{"compound": "CdZnSi2O6", "space_group": "R3", "method": "RPBE+D3", "computed energy band gap [eV]": 2.77}
{"compound": "lanthanum yttrium sulfide", "space_group": "P3m1, no. 156", "system": "+0.5% uniaxial strain parallel to [11-20]", "method": "GW (G0W0 from PBE)", "computed energy band gap [eV]": 3.08, "experiment": "unstrained LaYS3 (P21/m): band gap = 2.0 eV (at an unstated temperature)"}
{"compound": "B1 lead(II) telluride", "system": "(001)-plane biaxial strain: -2%", "method": "GW (G0W0 from PBEsol)", "computed energy band gap [eV]": 0.94, "experiment": "unstrained PbTe (Fm-3m): band gap = 0.31 eV (direct)"}
{"compound": "HgGa2S4", "space_group": "Ama2", "system": "+1.2% biaxial strain in the (001) plane", "method": "PBE+D4", "computed energy band gap [eV]": 0.70, "experiment": "unstrained HgGa2S4 (I-4): band gap = 2.84 eV"}